Calculated properties

1. ordered InGa0.5Al0.5S3 (P-6m2), at a pressure of 0.5 GPa: PBEsol calculated band gap 0.4 eV
2. FePtCoNi (Pmmm): SevenNet-0 (machine-learned potential) lowest optical phonon at the zone centre (negative if imaginary) 61.70 cm⁻¹
3. PbPS3, 2D sheet, biaxially strained in plane by +1%: HSE06 ionization potential 6.7 eV
4. cubic vanadium carbide: LDA density of states within about 0.2 eV of the Fermi level 0.547 states/eV per atom, mean Fermi velocity 4.780 10⁵ m/s
5. δ-Al3Ni2 (P-3m1): SevenNet-l3i5 (machine-learned potential) volume 14 Å³/atom
6. zinc-blende Sn0.5Ge0.5, at a pressure of 4 GPa: PET-OMAD-S (machine-learned potential) (remark: without LO-TO splitting) highest zone-center phonon 247 cm-1
7. Ba2ZrTiO6 (P4/mmm): HSE06 calculated band gap 3.6 eV [observed: Ba2ZrTiO6 (alloy, Pm-3m): band gap 3.3 eV (diffuse reflectance)]
8. CsH2SbO4 (P21), -2.25% (001) biaxial strain: PBE longest distance from Sb to its first shell of neighbours 1.941 Å, strain normal to the (001) plane 2.385 %